DFT results

alpha-Sb5O7I | hybrid DFT (HSE06) | mean atomic volume: 21 Å^3/atom; vs measured: volume 19.20 Å³/atom (diffraction)
α-NiS [No. 194] | PBE+D3 (remark: D3 may have made this false) | mean atomic volume: 13 Å^3/atom; vs measured: volume 13.71 Å³/atom (300 K, diffraction)